When AlZnScO4 (R3m, #160) (uniaxial strain ε = +1.2% along [0001]) is calculated with DFT (PBEsol), the cell volume per atom is 10.8 Å³/atom.
When SnGeO3 (R3m, #160) is calculated with WC, the cell volume per atom is 11.7 Å³/atom.
We ran DFT (PBEsol) on cubic perovskite SrSiO3 and found that its cell volume per atom is 9.8 Å³/atom. Measurements on SrSiO3 (C2/c) find a volume of 14.92 Å³/atom (293 K, diffraction).
We ran DFT (LDA) on ordered In0.5Al0.5P0.5As0.5 (Pmm2, #25) (uniaxial strain ε = +0.75% along [001]) and found that its cell volume per atom is 23.6 Å³/atom.
We ran DFT (r2SCAN) on GaY4PS2 (P2/m, #10) and found that its cell volume per atom is 22.8 Å³/atom.
We ran DFT (PBEsol) on Na3K3O2S (Cm, #8) and found that its cell volume per atom is 24.1 Å³/atom.
When Ir2CoV3 (C2/m, #12) is calculated with DFT (LDA), the cell volume per atom is 12.5 Å³/atom.
We ran DFT (PBEsol) on fluorite-type Al2Pt (uniaxial strain ε = -2.4% along [111]) and found that its cell volume per atom is 17.0 Å³/atom. Measurements on unstrained Al2Pt (Fm-3m) find a volume of 17.20 Å³/atom (diffraction).